First-principles data

At the DFT-PBEsol level, Sc5PtIn4 (No. 123) shows a V/N of 20.8 Å3/atom.
At the DFT-PBEsol level, rock-salt magnesium telluride shows a V/N of 25.8 Å3/atom. Measurements on MgTe (P63mc) find a volume of 32.42 Å³/atom (diffraction).
According to DFT-PBEsol, IrCo5Al6 (No. 65) has a V/N of 11.7 Å3/atom.
According to PET-OMat-S+D3(BJ) (machine-learned potential), CdMgHg2S3Se (No. 6) has a V/N of 25.6 Å3/atom.
According to DFT-PBEsol, Ca3Hg2P4 (No. 12) has a V/N of 21.4 Å3/atom.
At the PET-MAD-S 1.6 (machine-learned potential) level, In4GaTe5 (Immm) shows a V/N of 29.4 Å3/atom.
At the r2SCAN+SOC level, Ag7Au2 (No. 12) shows a V/N of 17.3 Å3/atom.
At the MACE-MPA-0 (machine-learned potential) level, Hf2CrIr (No. 123) shows a V/N of 17.1 Å3/atom.
At the EAM (force field) level, TiNiAl2 (No. 156) shows a V/N of 15.7 Å3/atom.
According to r2SCAN+SOC, Y10CdAg (I4/mmm) has a V/N of 30.7 Å3/atom.
According to MACE-MPA-0 (machine-learned potential), Zr2CuAuIn2 (No. 115) has a V/N of 21.9 Å3/atom.
According to DFT (r2SCAN), Sr2Ag2AsSb (No. 38) has a V/N of 26.8 Å3/atom.
According to rev-vdW-DF2, ordered Bi2Se0.5Te2.5 (No. 10) has a V/N of 33.9 Å3/atom.
At the MACE-MPA-0 (machine-learned potential) level, Mg2NiCu (No. 225) shows a V/N of 15.0 Å3/atom.
At the DFT-PBEsol level, Ag2CdSnTe4 (No. 42) shows a V/N of 32.8 Å3/atom.
At the r2SCAN+D3(BJ) level, Bi3SbSe4Cl4 (No. 8) shows a V/N of 29.9 Å3/atom.
According to DFT-PBEsol, PdPtGe (P63mc) has a V/N of 15.6 Å3/atom.
At the DFT-PBEsol level, Ca2MgO3 (No. 71) shows a V/N of 12.2 Å3/atom.
At the hybrid DFT (HSE06) level, ScNiGa (No. 74) shows a V/N of 15.2 Å3/atom.
At the DFT-PBEsol level, MnSn2 (I4/mcm) shows a V/N of 18.7 Å3/atom. In experiments on it, the volume is 20.13 Å³/atom (diffraction).
At the PET-OMAD-S (machine-learned potential) level, PtAg5 (P-62m) shows a V/N of 16.3 Å3/atom.
According to MACE-MPA-0 (machine-learned potential), Fe12PdPt3 (No. 229) has a V/N of 13.1 Å3/atom.
According to MACE-MPA-0 (machine-learned potential), Mo2RhNi (No. 139) has a V/N of 14.1 Å3/atom.
At the DFT (r2SCAN) level, Pt6CuAgZn (No. 42) shows a V/N of 14.8 Å3/atom.
According to hybrid DFT (HSE06), Na2AlScTeSe3 (No. 12) has a V/N of 23.7 Å3/atom.
According to MACE-MPA-0 (machine-learned potential), TaIr (Pmma) has a V/N of 16.1 Å3/atom. When it is measured, the volume is 15.47 Å³/atom (diffraction).
According to DFT-PBEsol, Y2HfGa2 (No. 127) has a V/N of 22.5 Å3/atom.
At the DFT-PBEsol level, MoTaAs3 (No. 12) shows a V/N of 17.8 Å3/atom.
According to DFT (r2SCAN), Rb10CuAuO4Te2 (No. 139) has a V/N of 33.5 Å3/atom.
According to hybrid DFT (HSE06), CuAg2InP2O8 (No. 12) has a V/N of 12.4 Å3/atom.
According to MACE-MPA-0 (machine-learned potential), LiZrCu2Au2 (Imm2) has a V/N of 16.6 Å3/atom.
According to SCAN+rVV10, CsRb2Ag3BiSb (No. 160) has a V/N of 34.2 Å3/atom.